{"compound": "sudburyite (palladium antimonide)", "experimental value": "volume = 20.10 Å³/atom (diffraction)", "method": "LDA", "volume [A^3/atom]": 20.0}
{"compound": "anti-CdI2-type dititanium oxide", "space_group": "P3̄m1", "method": "LDA", "volume [A^3/atom]": 11.6}
{"compound": "B2 BeNi", "method": "PBEsol", "volume [A^3/atom]": 8.6}
{"compound": "AlBNP", "space_group": "R3m", "method": "PBE+D3", "volume [A^3/atom]": 11.5}
{"compound": "titanium difluoride", "space_group": "Fm3̄m", "experimental value": "volume = 11.42 Å³/atom (diffraction)", "method": "PBE", "volume [A^3/atom]": 11.6}
{"compound": "zinc-blende GaAs", "space_group": "F-43m", "system": "at 1 GPa", "experimental value": "GaAs (F-43m) at ambient pressure: volume = 22.59 Å³/atom (diffraction)", "method": "PBE+D3", "volume [A^3/atom]": 22.9}
{"compound": "wurtzite AlN", "space_group": "P63mc", "system": "+2% biaxial strain in the (0001) plane", "experimental value": "unstrained AlN (P63mc): volume = 10.43 Å³/atom (diffraction)", "method": "MEAM (force field)", "volume [A^3/atom]": 10.6}
{"compound": "fergusonite lanthanum niobate", "system": "at 4 GPa", "experimental value": "LaNbO4 (C2/c) at ambient pressure: volume = 13.95 Å³/atom (diffraction)", "method": "PBE", "volume [A^3/atom]": 13.8}
{"compound": "C15 LaMg₂", "space_group": "Fd3̄m", "experimental value": "volume = 28.14 Å³/atom (diffraction)", "method": "PET-OMat-S (machine-learned potential)", "volume [A^3/atom]": 28.2}
{"compound": "AlB2-type titanium diboride", "space_group": "P6/mmm", "experimental value": "volume = 8.55 Å³/atom (diffraction)", "method": "PBE+SOC", "volume [A^3/atom]": 8.6}
{"compound": "Ti", "space_group": "P6/mmm", "experimental value": "Ti (P63/mmc): volume = 17.64 Å³/atom (diffraction)", "method": "PBEsol", "volume [A^3/atom]": 16.5}
{"compound": "fluorite-type LaH2", "space_group": "Fm-3m", "system": "-0.5% biaxial strain in the (001) plane", "experimental value": "unstrained LaH2 (Fm-3m): volume = 15.00 Å³/atom (diffraction)", "method": "PET-MAD-S 1.6 (machine-learned potential)", "volume [A^3/atom]": 15.1}
{"compound": "GePbC₂", "space_group": "P4̄m2", "method": "LAK", "volume [A^3/atom]": 15.6}
{"compound": "Hg₄Se₃S", "space_group": "P4̄3m", "method": "PBE", "volume [A^3/atom]": 29.8}
{"compound": "palladium ditelluride", "space_group": "P3̄m1", "system": "+1.6% equibiaxial strain in (0001)", "experimental value": "unstrained PdTe2 (P-3m1): volume = 23.90 Å³/atom (113 K, diffraction)", "method": "PBE", "volume [A^3/atom]": 25.6}
{"compound": "Ti2AlB", "space_group": "P63/mmc", "method": "BLYP", "volume [A^3/atom]": 15.8}